First-principles data

PET-OMAD-S (machine-learned potential) run on Ni2PdCu6Sn3 (space group Imm2), at 20 GPa finished: mean atomic volume = 12.2 A^3/atom
TASK run on CN (space group Pnnm) finished: theoretical smallest direct gap = 5.141 eV
MACE-MPA-0 (machine-learned potential) run on ZnSe (space group P42/mnm), +0.75% biaxial strain in the (100) plane finished: mean atomic volume = 25.0 A^3/atom [expt.: unstrained ZnSe (F-43m): volume 22.76 Å³/atom (diffraction)]
M11 run on silver cadmium tin telluride (Ag₂CdSnTe₄) (space group I-42m), +2% axial strain in the [001] direction finished: theoretical band gap = 4.50 eV
GLLB-SC run on SiO2 (space group P6222), +1.6% uniaxial strain along [0001], other dimensions held finished: conduction-band effective mass = 0.56 m_e [expt.: SiO2 (amorphous): electron mass 0.5 m_e (film, tunnelling effective mass, thermally grown thin oxide, Fowler-Nordheim tunnelling)]
PET-OMAD-S (machine-learned potential) run on BaCd2P2 (space group P-3m1), -1.5% biaxial strain in the (11-20) plane finished: mean atomic volume = 24.2 A^3/atom
optB88-vdW run on xenon (space group R-3m), at 4 GPa finished: mean atomic volume = 41.7 A^3/atom
GGA-PBEsol run on ordered Co₃Al₀.₅Ga₀.₅ (space group P4/mmm), ε_biax = +1.5% in the (110) plane, all other strains zero finished: magnetization M = 0.92 μB/atom
GGA-PBEsol run on Ag₅Li₃ intermetallic (space group P4/mmm) finished: mean density of states in a window of roughly ±0.2 eV centred on E_F = 0.331 states/eV per atom
r2SCAN meta-GGA run on calcium cobalt oxide (Ca₃CoO) (space group Pm-3m) finished: mean atomic volume = 21.6 A^3/atom
GGA-PBEsol run on manganese iron zirconium germanide (MnFeZrGe₂) (space group I-4m2), at 1.5 GPa finished: volume strain ε_V = -0.888 %
GGA-PBEsol run on copper germanide (Cu₄Ge) (space group P4/nbm) finished: R(589 nm) = 72.91 %, refractive index at a wavelength of 589 nm = 2.126, imaginary refractive index (589 nm) = 4.649, refractive index at a wavelength of 193 nm = 0.843, imaginary refractive index (193 nm) = 2.012
r2SCAN meta-GGA run on V₁₅Fe intermetallic (space group Cmmm), at 16 GPa finished: distance from vanadium to the furthest atom in its first coordination sphere = 2.938 Å, volume strain ε_V = -6.720 %
GGA-PBEsol run on RhGa intermetallic (space group P2₁3), -2% (001) biaxial strain finished: theoretical band gap = 0.00 eV
vdW-DF-cx run on calcium yttrium titanium phosphide (CaY₂TiP₄) (space group P2/m) finished: theoretical band gap = 0.00 eV
WC run on lead cadmium beryllium selenide (Pb₂CdBeSe₄) (space group P3m1) finished: conduction-band effective mass = 0.72 m_e